crystal & symmetry & case & experimental value & theory & remark & mean atomic volume [Å3/atom] \\
\hline
VOF & R-3m & - & - & GGA-PBEsol & - & 9.5 \\
Na$_{3}$S$_{4}$Sb & I$\bar{4}$3m & ε_[111] = +1%, uniaxial & unstrained Na3S4Sb (P-421c): volume = 23.39 Å³/atom (diffraction) & GGA-PBEsol & - & 22.4 \\
Al$_{4}$As$_{3}$Sb & P3m1 & - & - & PBE+D3 & - & 24.8 \\
beta-MoSi2 & P6222 & - & MoSi2 (I4/mmm): volume = 13.42 Å³/atom (diffraction) & GGA-PBEsol & - & 13.2 \\
Cd$_{2}$Mg$_{3}$O$_{8}$Zn$_{3}$ & P3m1 & ε_[1$\bar{1}$00] = +1.5%, uniaxial & - & MACE-MPA-0 (machine-learned potential) & - & 13.4 \\
O$_{3}$SnZn & R32 & - & - & GGA-PBEsol & - & 11.4 \\
HfN$_{4}$Si$_{2}$ & Pm & - & - & MACE-MPA-0 (machine-learned potential) & - & 12.4 \\
CuPt-ordered Ga2PAs & R3m & +2.4% uniaxial strain along [0001] & - & GGA-PBE & - & 22.6 \\
Ge$_{4}$Si & I$\bar{4}$m2 & - & - & MS2 & - & 22.3 \\
Ag$_{2}$AlInTe$_{4}$ & I$\bar{4}$ & under biaxial strain of -0.8% in the (001) plane & - & r²SCAN & - & 32.2 \\
GeS$_{2}$Se$_{2}$Si & P1 & ordered P1 structure with 67% unlike-atom pairs & - & PET-OMAD-S (machine-learned potential) & - & 24.5 \\
Ba$_{2}$O$_{6}$TiZr & Fm$\bar{3}$m & - & - & optB88-vdW & - & 13.9 \\
hcp Ru & - & under biaxial strain of -1% in the (0001) plane & unstrained Ru (P63/mmc): volume = 13.57 Å³/atom (diffraction) & GFN1-xTB (tight binding) & - & 13.8 \\
gamma-CMo & - & ε_[0001] = -1%, uniaxial & - & r²SCAN & - & 10.3 \\
Si$_{8}$Ti$_{7}$Zr & Pmmm & ε_[100] = +2%, uniaxial & - & GGA-PBEsol & - & 14.7 \\
Pt$_{3}$Se$_{8}$Ti & C2/m & under biaxial strain of -2.4% in the (100) plane & - & r2SCAN+D3(BJ) & - & 21.6 \\
Hf4Co7Ge6 & Im-3m & - & - & GGA-PBEsol & - & 13.6 \\
TiW & Cmmm & - & - & GGA-PBE & - & 16.2 \\
Co$_{2}$Fe$_{3}$Ni & Cmmm & under biaxial strain of +2% in the (001) plane & - & EAM (force field) & doubtful: it relaxed to a cell whose proportions differ from the given one's by over 8% & 11.5 \\
GeHfO$_{8}$Sn$_{2}$ & Imm2 & - & - & MACE-MPA-0+D3(BJ) (machine-learned potential) & - & 11.7 \\
In2GaAlO6 & P-6m2 & ε_biax = +2.4% in the (0001) plane & - & MACE-MPA-0 (machine-learned potential) & - & 11.9 \\
Mo$_{3}$NbS$_{8}$ & Pmm2 & under biaxial strain of -1.2% in the (010) plane & - & GFN1-xTB (tight binding) & doubtful: it relaxed to a cell whose proportions differ from the given one's by over 8% & 17.0 \\
TaSi3CGe3 & Pmm2 & - & - & GFN1-xTB (tight binding) & - & 15.5 \\
InAl5N6 & R3 & - & - & GGA-PBEsol & - & 11.3 \\